Compound  Space group  Functional  Result  experimental value
CsNb2Te4  #25  r2SCAN, from the optical spectrum  plasma energy of the free electrons 1.50 eV  -
calcite calcium carbonate  #167  HSE  theoretical band gap 7.12 eV  -
Na2Cd2TeO6  C2/m  r²SCAN  electronic permittivity by r2SCAN 3.35  -
NaGeNS  #31  an independent-particle absorption spectrum (r2SCAN+rVV10, shifted to HSE06's gap)  birefringence at 589 nm 0.207; refractive index at 589 nm 2.20; theoretical height of the onset of absorption above the band gap 0.21 eV  -
CuScS2  #156  DD-r2SCANH with spin-orbit coupling  theoretical band gap 1.74 eV  band gap 2.05 eV (powder, diffuse reflection spectroscopy)
Li2Pd2Sn  #160  r2SCAN, for the best-conducting or the mean polarisation  energy of the lowest plasmon for the best-conducting or the mean polarisation 11.81 eV  -
cubic Sr2CdWO6  -  an optimally tuned hybrid (PBE-based, with a spin-orbit correction)  theoretical excess of the least direct gap over the band gap, by the optimally tuned hybrid 0.08 eV  -
magnesium orthogermanate  #91  HSE  formation energy -2.40 eV/atom  -
CaCdI4  #10  HSE  theoretical band gap 3.33 eV  -
lithium chloride  #194  r²SCAN  density 2.11 g/cm³; energy above competing phases 17 meV/atom; cohesive energy 3.49 eV/atom  LiCl (Fm-3m): cohesive energy 3.65 eV per atom (from formation heats); LiCl (rock salt, Fm-3m): density 2.068 g/cm³ (295 K, X-ray density)
Cs2AgPS4  C2  r2SCAN+rVV10  volume 30.4 Å³/atom  -
BaNbS3  #194  r2SCAN+rVV10  volume 23.2 Å³/atom  -